With EAM (force field), we obtain for FeCo₃ in P6₃/mmc a shear modulus (Hill average) of 52.62 GPa, a Young's modulus (Hill average) of 143.2 GPa, an elastic constant C11 of 230.4 GPa, an elastic constant C12 of 161.3 GPa, an elastic constant C13 of 107.0 GPa and an elastic constant C33 of 334.3 GPa.
Calculations on TaVIr₁₀ in Imm2 (biaxially strained by +3.6% in the (001) plane, cell otherwise fixed) with r2SCAN meta-GGA yield a mean distance to the nearest neighbour of 2.748 Å, a shortest distance from Ta to its first shell of neighbours of 2.786 Å and a longest distance from Ta to its first shell of neighbours of 2.900 Å.
Calculations on Mo4IrRhNi2 in P4/mmm with DFT-LDA yield a density of states within about 0.2 eV of the Fermi level of 0.902 states/eV per atom.
Calculations on C₂H₉N₄O₄P in Cc (at 2 gigapascals) with HSE06+D3 yield a lattice constant a of 6.521 Å, a lattice constant b of 6.461 Å, a lattice constant c of 15.72 Å, a density of 1.862 g/cm³, a mean distance to the nearest neighbour of 1.138 Å and a shortest distance from N to its first shell of neighbours of 1.011 Å. As measured, C2H9N4O4P (Cc) has a = 6.683, b = 6.753, c = 16.243 Å (single crystal, 80 K, single-crystal X-ray diffraction, on the paper's own axes).
With DFT (PBEsol), we obtain for LiCoC2O6 in R-3 an elastic constant C13 of 31.37 GPa, an elastic constant C33 of 114.2 GPa, an elastic constant C44 of 30.89 GPa, a Poisson's ratio (Hill average) of 0.228, a longitudinal speed of sound in a polycrystal of 6.802 km/s and a transverse speed of sound in a polycrystal of 4.037 km/s.
Calculations on Fe₄Sb₄Se₃S in P1 (at 20 gigapascals) with HSE06 hybrid DFT yield a calculated smallest direct gap of 1.708 eV.
Calculations on D019 MoCo₃ with HSE06 hybrid DFT (remark: doubtful) yield a density of states within about 0.2 eV of the Fermi level of 0.310 states/eV per atom, a spin polarisation near the Fermi level of -2.16 % and a largest spin moment on one atom of 1.101 μB.
Calculations on Mn₂Fe₄CoNi₅ in Pmm2 with PET-OMat-S (machine-learned potential) yield a volume of 11.1 Å³ per atom.